Calculated properties

When TiSi6C7 [Imm2] is calculated with PET-MAD-S 1.6 (machine-learned potential), the bulk modulus is 206 GPa.
We ran GGA-PBEsol on Al2Rh3Mo [P4/mmm] and found that its bulk modulus is 240 GPa.
When Bi4Ir4Te3S [R3] is calculated with PET-OMAD-S (machine-learned potential), the bulk modulus is 121 GPa.
When SrBaH2Br4 [Pm] is calculated with r²SCAN, the bulk modulus is 21 GPa.
We ran GGA-PBEsol on Zn5Ir6Ge [Cmmm] and found that its bulk modulus is 241 GPa.
We ran Stillinger-Weber (force field) on HgCd3S3Se [Cm] and found that its bulk modulus is 60 GPa.
When Sc4As2PSe [P4/mmm] is calculated with MACE-MPA-0 (machine-learned potential), the bulk modulus is 89 GPa.
We ran r²SCAN on PtPd3Nb4Ge4 [Pm] and found that its bulk modulus is 193 GPa.
When Y4Sb3Bi [Pm-3m] is calculated with PET-OMat-S (machine-learned potential), the bulk modulus is 56 GPa.
When Sn3Ge4Se2Te5 [Cm] is calculated with PET-OMat-S (machine-learned potential) (remark: doubtful: the cell is unstable against strain in DFT), the bulk modulus is 30 GPa.
We ran r²SCAN on Fe6PdNi5 [Cmmm] and found that its bulk modulus is 193 GPa.
We ran PET-MAD-S 1.6 (machine-learned potential) on Sn2GeSi4C3 [Cm] and found that its bulk modulus is 114 GPa.
We ran rVV10 on Mo3Ti2S10 [Cm] and found that its bulk modulus is 54 GPa.
We ran PET-OMAD-S (machine-learned potential) on RhMo2Ta3 [Cmmm] and found that its bulk modulus is 228 GPa.
When Zn4Se3Te [I-42m] is calculated with SevenNet-l3i5 (machine-learned potential), the bulk modulus is 53 GPa.
We ran rev-vdW-DF2 on InAl3Se4 [Cm] and found that its bulk modulus is 29 GPa.
When AlIn2As3 [C2221] is calculated with GGA-PBEsol, the bulk modulus is 61 GPa.
We ran PET-MAD-S 1.6 (machine-learned potential) on Ga8N3As4Sb [P3m1] and found that its bulk modulus is 82 GPa.
When Mo2Co3Pt4 [C2/m] is calculated with GGA-PBEsol, the bulk modulus is 277 GPa.
We ran SevenNet-0 (machine-learned potential) on Sr4Ni3PdSe8 [C2/m] (remark: doubtful: it relaxed to a cell whose proportions differ from the given one's by over 8%) and found that its bulk modulus is 32 GPa.
We ran MACE-MPA-0 (machine-learned potential) on HfGeO4 (hafnium germanate) [P4/nbm] and found that its bulk modulus is 230 GPa. In the lab, HfGeO4 (I41/a) shows a bulk modulus of 242 GPa (high-pressure angle-dispersive powder X-ray diffraction).
We ran GGA-PBEsol on WMoGeSi3 [Cmcm] and found that its bulk modulus is 216 GPa.
We ran PET-OMAD-S (machine-learned potential) on Au2Ag2Pd4Pt [Immm] and found that its bulk modulus is 173 GPa.
We ran r²SCAN on Sn3Pd2Ca3 [C2/m] and found that its bulk modulus is 51 GPa.
When Al3ZnRu2 [P4/mmm] is calculated with PET-MAD-S 1.6 (machine-learned potential), the bulk modulus is 154 GPa.
We ran GGA-PBEsol on NbTi2Zr4N7 [R-3m] and found that its bulk modulus is 282 GPa.
When SnRuCa [P4/nmm] is calculated with PET-OMAD-S (machine-learned potential), the bulk modulus is 58 GPa.
When SnSc3Zr3Mg [Pm] is calculated with r²SCAN, the bulk modulus is 76 GPa.
We ran MACE-MPA-0 (machine-learned potential) on W4Fe6V6ZrHf7 [R3m] and found that its bulk modulus is 168 GPa.
When Al3PdCa2 [P63/mmc] is calculated with GGA-PBEsol, the bulk modulus is 73 GPa.
When ScSeCl [Pmmn] is calculated with PET-MAD-S 1.6+D3(BJ) (machine-learned potential), the bulk modulus is 30 GPa.
We ran PET-OMat-S (machine-learned potential) on MoCrAs4 [Cm] and found that its bulk modulus is 106 GPa.